We ran r²SCAN+rVV10 on monoclinic rubidium potassium uranium telluride (RbK₃U₂Te₆) in C2/m, monoclinic and found that its average volume per atom is 38.1 Å³/atom. We ran r2SCAN on tetragonal intermetallic La₂InGa₂ in P4/mbm, tetragonal and found that its average volume per atom is 26.5 Å³/atom. We ran r2SCAN on Ba2MnNpS6 in C2/m and found that its average volume per atom is 24.6 Å³/atom. When orthorhombic As1 H2 Rb1 Zn2 in Cmcm, orthorhombic is calculated with r2SCAN, the average volume per atom is 20.7 Å³/atom. We ran r²SCAN+rVV10 on monoclinic C₁₆H₁₄ in C2/c, monoclinic and found that its average volume per atom is 7.9 Å³/atom. In experiments on it, the volume is 8.54 Å³/atom (223 K, diffraction). When hexagonal dysprosium manganese phosphide (Dy₂Mn₁₂P₇) in P6̄, hexagonal is calculated with r2SCAN, the average volume per atom is 14.1 Å³/atom. When orthorhombic intermetallic LaRhBi in Pnma, orthorhombic is calculated with r2SCAN, the average volume per atom is 24.7 Å³/atom. When Rb3Pb2I2Br5 in I4/mmm is calculated with r²SCAN+rVV10, the average volume per atom is 42.2 Å³/atom. When Ta4WRu3 in I4/mmm is calculated with r2SCAN, the average volume per atom is 15.9 Å³/atom. We ran r²SCAN+rVV10 on rhombohedral potassium cerium scandium selenide (K₃CeSc₃Se₈) in R3̄m, rhombohedral and found that its average volume per atom is 27.9 Å³/atom. We ran r2SCAN on monoclinic potassium thallium actinium oxide (K₂TlAcO₄) in P2/m, monoclinic and found that its average volume per atom is 17.9 Å³/atom. We ran r²SCAN+rVV10 on C15H17N5O in P-1 and found that its average volume per atom is 8.7 Å³/atom. When tetragonal calcium ruthenium rhodium phosphide (CaRuRhP₂) in I4̄m2, tetragonal is calculated with r2SCAN, the average volume per atom is 15.8 Å³/atom. When tetragonal intermetallic SrCu₂Al₂ in P4/nmm, tetragonal is calculated with r2SCAN, the average volume per atom is 19.2 Å³/atom. When rhombohedral Ba3 Ge1 O5 in R3m, rhombohedral is calculated with r2SCAN, the average volume per atom is 19.5 Å³/atom. When cubic lanthanum cobalt silicide (La₃Co₄Si₄) in I4̄3m, cubic is calculated with r2SCAN, the average volume per atom is 17.8 Å³/atom. We ran r²SCAN+rVV10 on monoclinic Hg3 I3 P1 in Pm, monoclinic and found that its average volume per atom is 33.9 Å³/atom. We ran r2SCAN on orthorhombic intermetallic Ni₃Ag₅ in Cmmm, orthorhombic and found that its average volume per atom is 14.7 Å³/atom. We ran r²SCAN+rVV10 on triclinic F9 Se2 Tl1 in P1̄, triclinic and found that its average volume per atom is 15.2 Å³/atom. When tetragonal intermetallic Mn₄Co₃Rh in I4/mmm, tetragonal is calculated with r2SCAN, the average volume per atom is 12.1 Å³/atom. We ran r²SCAN+U+rVV10 on monoclinic manganese fluoride (Mn₂F₇) in C2/c, monoclinic and found that its average volume per atom is 12.4 Å³/atom. When orthorhombic intermetallic W₂RhPt in Pmm2, orthorhombic is calculated with r2SCAN, the average volume per atom is 14.9 Å³/atom. When rhombohedral cesium americium iodide (CsAmI₆) in R3̄m, rhombohedral is calculated with r²SCAN+rVV10, the average volume per atom is 45.5 Å³/atom. When monoclinic niobium vanadium zinc carbide (Nb₄V₂Zn₃C₃) in C2/c, monoclinic is calculated with r2SCAN, the average volume per atom is 13.5 Å³/atom. We ran r2SCAN on monoclinic yttrium iron germanide (Y₃Fe₄Ge₄) in C2/m, monoclinic and found that its average volume per atom is 17.8 Å³/atom. We ran r2SCAN on NbCr2B4 in Immm and found that its average volume per atom is 9.0 Å³/atom. We ran r2SCAN on Hf3Fe2Zn3 in P-62m and found that its average volume per atom is 16.5 Å³/atom. When orthorhombic B3 H8 Na1 in Pmn2₁, orthorhombic is calculated with r²SCAN+rVV10, the average volume per atom is 8.0 Å³/atom. In the lab, it shows a volume of 8.70 Å³/atom (173 K, diffraction). When cubic intermetallic TiNiIrZn in F4̄3m, cubic is calculated with r2SCAN, the average volume per atom is 13.4 Å³/atom. When hexagonal cobalt zinc phosphide (Co₆ZnP₄) in P6̄m2, hexagonal is calculated with r2SCAN, the average volume per atom is 11.1 Å³/atom. We ran r²SCAN+rVV10 on trigonal potassium zinc plutonium chloride (KZnPuCl₆) in P3̄1c, trigonal and found that its average volume per atom is 28.7 Å³/atom. We ran r²SCAN+rVV10 on triclinic H1 S4 Tl1 in P1̄, triclinic and found that its average volume per atom is 24.0 Å³/atom.